First-principles data

compound; symmetry; system; method; remark; result; measured
D019 WCo3; P63/mmc, #194; point defect Cu_Co, 1 in 18; PBEsol; -; "density of states within about 0.4 eV of the Fermi level 0.820 states/eV per atom; spin polarisation near the Fermi level -5.01 %; net spin moment of the cell 3.227 μB; largest spin moment on one atom 0.354 μB"; -
WTeS; C2/m, #12; -; r2SCAN; doubtful; mean electron mass 0.47 electron masses; -
yttrium(III) oxide (Y2O3); R-3c, #167; -; SevenNet-l3i5 (machine-learned potential); -; volume 15.0 Å³ per atom; Y2O3 (Ia-3): volume = 14.89 Å³/atom (diffraction)
ordered Sn0.25Ge0.75S; Pm, #6; neutral point defect Va_S (site 1 of 4), 32-atom cell; rev-vdW-DF2; -; "mean outward shift of the defect site's first shell of neighbours -0.310 Å; largest shift of a host atom 0.340 Å"; -
ordered Sn1.5Ge0.5SiN4; Pm, #6; -; PBEsol; -; "lattice constant a 7.983 Å; lattice constant b 3.192 Å; lattice constant c 8.048 Å"; -
ScAu2; I4/mmm, #139; -; PBE; -; "density of states within about 0.2 eV of the Fermi level 0.366 states/eV per atom; mean Fermi velocity 5.694 10⁵ m/s"; -
metallic lithium (Li); Fm-3m, #225; (001) face, 12.9 Å film; LDA; -; work function 2.66 eV; Li (bcc, Im-3m): work function = 2.93 eV (298 K)
BaCu2PAs; I4mm, #107; point defect Sb_As, 1 in 5; PBEsol; -; substitution energy 0.38 eV; -
ordered Hf0.25Zr0.75SiS; I4mm, #107; point defect Se_S (next to 5 Zr), 1 in 8; r2SCAN; -; substitution energy 0.62 eV; -
Ti3Pt3GeSi2; P3, #143; point defect Zr_Ti, 1 in 9; PBE; -; "lattice constant a 6.523 Å; lattice constant c 3.793 Å; mean distance from the doped site to its 15 nearest neighbours 3.027 Å; change in volume per atom 1.205 %"; -
CdZnSi2O6; R3; neutral Si vacancy (site 2 of 2), 40-atom cell; PBEsol; -; "mean outward shift of the defect site's first shell of neighbours 0.204 Å; largest shift of a host atom 0.374 Å"; -
TiRuO4; Cmmm, #65; (100) face, 6.4 Å film; PBEsol; -; density of states within about 0.2 eV of the Fermi level 0.687 states/eV per atom; -
Mo3ReS6Se2; Cm, #8; -; r2SCAN+rVV10; -; density of states within about 0.4 eV of the Fermi level 0.219 states/eV per atom; -
LiAlTe2; I-42d; -; PET-OMat-S (machine-learned potential); -; energy of formation -0.73 eV per atom; -
TaW2Mo2; C2/m, #12; -; PBEsol; -; density of states within about 0.2 eV of the Fermi level 0.439 states/eV per atom; -
rock-salt indium(III) nitride; Fm-3m, #225; (001) face, 14.1 Å film; PBE+SOC; -; computed band gap 0.00 eV; bulk InN (wurtzite, P63mc): band gap = 0.69 eV (0 K)
CoNiAl2; P4/mmm, #123; -; WC; -; "density of states within about 0.2 eV of the Fermi level 0.517 states/eV per atom; mean Fermi velocity 4.425 10⁵ m/s; spin polarisation near the Fermi level 16.98 %; largest spin moment on one atom 0.501 μB"; -
gallium antimonide (GaSb); -; thin film exposing the (11-20) face, about 8 Å thick, with N for the outermost Sb; LDA; -; "mean distance to the nearest neighbour 2.127 Å; height between the outermost atoms 4.390 Å; distance from a replaced site to the nearest atom of the rest of the film 1.932 Å"; -
ScSbSeTe2; R3m, #160; point defect I_Te (next to 3 Sc), 1 in 14; PBE+D3(BJ); -; "lattice constant a 4.049 Å; lattice constant c 29.42 Å; mean distance from the doped site to its 3 nearest neighbours 2.955 Å; change in volume per atom 0.421 %"; -
CdZnS2; P3m1; -; LDA; doubtful: it includes the strain energy of another functional's geometry; energy of formation -0.76 eV per atom; -
kesterite-type copper zinc tin sulfide; -; under -0.8% of biaxial strain in the (001) plane; HSE06; doubtful; computed widest gap near the Fermi level 1.344 eV; -
beta-lithium aluminide; -; (110) face, 8.9 Å film; PBEsol; -; computed band gap 0.00 eV; bulk LiAl (NaTl type, Fd-3m): band gap = 0 eV (metallic, no gap)
ordered Sn0.5Ge0.5Se; Pmc21, #26; free-standing 2D crystal, 2 layers; rev-vdW-DF2; -; computed band gap 0.77 eV; -
CaF2-type cobalt disilicide; -; -; AM05; -; density of states within about 0.4 eV of the Fermi level 0.380 states/eV per atom; -
double perovskite barium magnesium tungstate; Fm-3m, #225; neutral point defect H_i, 30-atom cell, from the pure elements; BLYP; doubtful: it includes the strain energy of another functional's geometry; defect formation energy 1.86 eV; -
CaAl2Si2; P-3m1, #164; point defect Ga_Si, 8.33% Ga; PBEsol; -; "lattice constant a 4.132 Å; lattice constant c 7.035 Å; change in volume per atom 0.589 %"; -
B3 zinc(II) oxide; -; (110) face, 6.5 Å film; PBE+D4; -; electron affinity 4.65 eV; ZnO (P63mc): electron affinity = 4.2 eV
Bi2Sb4Se3Te6; -; free-standing 2D crystal; HSE06; -; electron affinity 4.39 eV; -
Si2CGe; R3m, #160; (11-20) face, 8.4 Å film; PBE+D3(BJ); doubtful: it includes the strain energy of another functional's geometry; surface energy 0.75 J/m²; -
PbSn4Se5; I4/mmm; (100) surface, 8.5 Å film; LDA; -; ionization potential 4.71 eV; -
PbSnO2Cl2; Pc, #7; -; rev-vdW-DF2; -; hole mass (harmonic mean over directions) 2.005 m_e; -
ordered Hg0.5Zn0.5S; P3m1, #156; point defect Cl_S (site 1 of 6), 1 in 18; PET-OMat-S (machine-learned potential); -; substitution energy -0.67 eV; -